DFT results

SevenNet-0 (machine-learned potential) gives monoclinic Mg2Hg2SeTe3 [Pm, No. 6] a volume of 34 Å³ per atom.
SevenNet-0+D3(BJ) (machine-learned potential) gives α-GaPO4 [P3_121, No. 152] (biaxial ε∥ = -1.5%, (0001) plane) a volume of 13 Å³ per atom. In the lab, unstrained GaPO4 (P3121) shows a volume of 12.74 Å³/atom (293 K, diffraction).